Within PBE+D3(BJ), CsCl-type LiAg (Pm-3m) is found to have a mean atomic volume of 14.6 Å3/atom. Measurements on it find a volume of 15.90 Å³/atom (diffraction).